Simulation summary

triclinic C12H10Cl3N2Sb (P-1), (001) surface, outermost layer Cl, subsurface H2Cl
functional: r²SCAN+rVV10
perpendicular relaxation of the outermost chlorine atoms away from the slab's central plane: 0.08 Å

bixbyite scandium oxide, Al interstitial defect (Al_i)
functional: r²SCAN with HSE06 band edges
(1−/0) acceptor level above the valence band: 5.07 eV
(1−/0) acceptor level below the conduction band: 0.63 eV

α-sodium ferrite (R-3m), (10-17) surface, outermost layer half a plane of Na, subsurface O, from the bulk band edges
functional: HSE
E_vac − E_CBM: 1.86 eV

Sc3P2 (Pnma), (001) surface, ending in half a plane of P over Sc, Sc, P, Sc, Sc, P, Sc, Sc and 2 P
functional: r²SCAN
perpendicular relaxation of the outermost phosphorus atoms away from the slab's central plane: -0.35 Å

orthorhombic CsTmZnTe3 (Cmcm), (001) surface, outermost layer half a plane of CsZnTe, subsurface Te, from the bulk band edges
functional: HSE
remark: 4f levels left out
IP: 4.66 eV

orthorhombic Fe2CoAl (Immm), (112) surface, outermost layer Fe2CoAl, subsurface Fe2CoAl
functional: r²SCAN
sphere-integrated magnetisation of the outermost iron atoms: 2.87 μB
sphere-integrated magnetisation of the outermost cobalt atoms: 1.67 μB

tetragonal BaAl2Te4 (P4/nbm), (100) surface, outermost layer 2 Te, subsurface BaAl2, from the bulk band edges
functional: HSE
IP: 5.92 eV

monoclinic C4H8CuN4O8 (C2/c), (11-1) surface, outermost layer O (out of HO3), subsurface N, H, O, HO2 (out of HO3) and H, from the bulk band edges
functional: r²SCAN+rVV10
E_vac − E_CBM: 5.31 eV

tetragonal Cu2MoS4 (copper(I) tetrathiomolybdate) (P-42m), Nb on the Mo site (Nb_Mo), at the chemical potential limit most favorable to the defect
functional: r²SCAN+rVV10 with HSE06 band edges
defect formation energy ΔH_D,q (q = 0, E_F = E_V): 0.57 eV
defect formation energy ΔH_D,q (q = -1, E_F = E_V): 1.33 eV

schafarzikite-type MgSb2O4, H interstitial defect (H_i)
functional: HSE
(1−/1+) transition level above the valence band: 2.83 eV
(1−/1+) transition level below the conduction band: 0.59 eV

orthorhombic lutetium molybdate, Ce on the Lu site (Ce_Lu), at the chemical potential limit most favorable to the defect
functional: r²SCAN with HSE06 band edges
defect formation energy ΔH_D,q (q = +1, E_F = E_V): -2.80 eV
defect formation energy ΔH_D,q (q = 0, E_F = E_V): 0.37 eV
defect formation energy ΔH_D,q (q = -1, E_F = E_V): 6.12 eV

SrPtAuSn2 (P4/nmm), (001) surface, ending in half a plane of Au over Sn
functional: r²SCAN
work function φ: 4.47 eV

perovskite-type SmRh3B, (111) surface, outermost layer SmRh3, subsurface B
functional: r²SCAN
work function φ: 4.15 eV

ZnO (zinc oxide), Al–Ag complex (Al_Zn–Ag_Zn)
functional: HSE
remark: shallow levels aren't counted
highest stable q: 1 e
q_min (most negative stable charge): 0 e

thortveitite-type indium disilicate, In monovacancy (V_In), at the chemical potential limit most favorable to the defect
functional: r²SCAN with HSE06 band edges
formation energy with the Fermi level at midgap: 5.79 eV

Al6C3N2 (R-3m)
functional: r²SCAN
atomic volume: 11.2 Å³/atom
observed: volume 11.08 Å³/atom (diffraction)